| Compound | Symmetry | System | experimental value | Method | Volume [Å^3/atom] |
|---|---|---|---|---|---|
| CuGa₂AsSe₂ | I-4m2, #119 | - | - | GGA-PBEsol | 22 |
| ZnTiO₃ | I4/mcm, #140 | - | - | r²SCAN | 10 |
| Ta₂Nb₇ | C2/m, #12 | at a pressure of 8 GPa | - | GGA-PBEsol | 17 |
| wurtzite HgTe | P6₃mc, #186 | - | HgTe (F-43m): volume 33.85 Å³/atom (diffraction) | PET-MAD-S 1.6+D3(BJ) (machine-learned potential) | 35 |